Computed values

At the PBE+U level, LaBiFe$_{2}$O$_{6}$ (P4/mmm) (remark: doubtful: so small a gap may close between the k-points) shows a theoretical E$_{g}$ of 0.02 eV. Experiment gives LaBiFe2O6 (orthorhombic perovskite, Pnma) a band gap of 2.17 eV (ceramic, UV-Vis-NIR diffuse reflectance).
At the r2SCAN level, Ni$_{3}$CuBi$_{2}$ (P-6m2) shows an electronic DOS in a window of about ±0.2 eV centered on the Fermi energy of 0.614 states/eV per atom.
According to PBE+U, PbFeCO$_{4}$ (Cmce) has a lattice parameter along the a axis of 11.85 Å, a unit-cell edge length b of 9.763 Å and a c of 6.515 Å.
According to PBE+U, Ni$_{2}$InVO$_{6}$ (R3) has a maximum spin magnetic moment on a single atom of 1.760 μ_B.
At the r2SCAN level, ordered Sn$_{0.125}$Ge$_{0.125}$Si$_{0.75}$ (R3m) shows a Debye temperature Θ$_{D}$ from the average sound velocity of 489.0 K.
At the PBEsol level, a freestanding sheet of NbOS (biaxially strained in plane by +1.2%) shows an electronic DOS in a window of about ±0.2 eV centered on the Fermi energy of 1.195 states/eV per atom, a strain energy of 5.013 meV/atom and a mean in-plane 2D stress (positive = tensile) of 2.361 N/m.
At the HSE06 level, CuScO$_{2}$ (R3m) shows a theoretical minimum direct band gap of 1.248 eV. When CuScO2 (3-layer polytype, R-3m) is measured, the optical gap is 3.88 eV (powder, UV-vis absorption spectra).
At the PBE level, In4TeSe2S (Fmm2) (remark: without LO-TO splitting) shows a maximum zone-center phonon frequency (no LO-TO splitting) of 282 cm-1.
According to r2SCAN+D3(BJ), a freestanding sheet of In$_{3}$Se$_{2}$S has an electron effective mass of 0.22 mₑ.
According to PBEsol, Pb6S5Se (C2/m) (at 4 GPa) has a longest center-to-vertex distance in the Se coordination polyhedron of 2.965 Å and a relative volume change of -5.774 %.
According to r2SCAN+rVV10, BN (F-43m) (remark: doubtful: it includes the strain energy of another functional's geometry) has a structural energy difference relative to the P63/mmc form of 22.18 meV/atom.
According to MS2, A15 V$_{3}$Ge has a volume per atom of 13.2 Å3/atom. Experiment gives it a volume of 13.55 Å³/atom (diffraction).
According to PBE, CuGaSTe (I2$_{1}$2$_{1}$2$_{1}$) ((010) plane strained biaxially by -0.8%) (remark: doubtful: the gap is so narrow that the bands may be inverted) has an electron effective mass of 0.05 mₑ.
At the PBE0@PBE level, a freestanding sheet of InGaSSe (biaxially strained in plane by +0.5%) (remark: doubtful) shows an electron affinity χ of 3.76 eV.
According to PET-OMat-S (machine-learned potential), YGa$_{3}$ (Pm-3m) has an E$_{form}$ of -0.52 eV atom⁻¹.
According to WC, YNi$_{2}$Ge$_{2}$ (I4/mmm) has an electronic DOS in a window of about ±0.2 eV centered on the Fermi energy of 0.677 states/eV per atom.
At the SevenNet-l3i5 (machine-learned potential) level, defect chalcopyrite CdIn$_{2}$Te$_{4}$ (uniaxial [001] strain of +1.6%, laterally clamped) shows a strain energy of 0.857 meV/atom and a uniaxial stress σ (positive in tension) of 0.456 GPa.
At the LDA level, Mg$_{2}$Sn$_{3}$O$_{8}$ (C2/m) shows a theoretical E$_{g}$ of 2.39 eV.
According to PBEsol, Ti2SiGe (C2/m) (-3.6% biaxial strain in the (010) plane, other dimensions held) has a mean nearest-neighbour distance of 2.547 Å, a shortest Ge–X distance (X in the first shell) of 2.612 Å and a longest center-to-vertex distance in the Ge coordination polyhedron of 2.945 Å.
According to PBEsol, HfZrW$_{2}$Cr$_{2}$ (Imm2) has an electronic DOS in a window of about ±0.2 eV centered on the Fermi energy of 0.539 states/eV per atom.
At the PBEsol level, wurtzite GaN (P63mc) (+3% biaxial strain in the (11-20) plane, other dimensions held) shows a strain energy of 25.19 meV/atom.
At the GFN1-xTB (tight binding) level, AlB$_{5}$N$_{6}$ (Amm2) (under an applied pressure of 3 GPa) shows an electron effective mass of 0.75 mₑ.
At the r2SCAN level, HfPtS$_{2}$Se$_{2}$ (P2/m) (remark: doubtful) shows an electron effective mass of 0.45 mₑ.
At the LDA level, LaAl$_{2}$B (P6$_{2}$22) shows an electronic DOS in a window of about ±0.4 eV centered on the Fermi energy of 0.484 states/eV per atom.
According to PET-OMAD-S (machine-learned potential), CsPbSnI5 (Fmmm) (+1% uniaxial strain along [010], other dimensions held) has a strain energy of 0.414 meV/atom and a uniaxial stress σ (positive in tension) of 0.334 GPa.
According to LDA, Ni3Al (Pm-3m) (on the lattice of Pt3Al) has a net magnetic moment μ of 0.19 μB/atom. Experimentally, unstrained Ni3Al (L12, Pm-3m) has a saturation moment per atom of 0.0575 μB.
At the r2SCAN level, ZnSnO$_{3}$ (Cm) (remark: doubtful) shows an electronic DOS in a window of about ±0.2 eV centered on the Fermi energy of 0.023 states/eV per atom.
According to GFN1-xTB (tight binding), W$_{3}$MoS$_{7}$Se (P3m1) (-1% [1-100] uniaxial strain) has a theoretical E$_{g}$ of 1.06 eV.
According to PBE, HfNb2C3 (C2/m) has an electronic DOS in a window of about ±0.4 eV centered on the Fermi energy of 0.317 states/eV per atom and an energy difference ΔE with respect to the C2/m arrangement having 44% dissimilar-atom pairs of 3.009 meV/atom.
According to LDA, SnSi$_{2}$O$_{6}$ (C222) has an electron effective mass of 0.63 mₑ.
According to PBE+U, SrCo$_{4}$BiO$_{7}$ (Cmc2$_{1}$) has an E$_{form}$ of -1.63 eV atom⁻¹.
At the LDA (VWN) level, 2H-WS2 (P63/mmc) (+3% biaxial strain in the (0001) plane) shows an electron effective mass of 0.43 mₑ.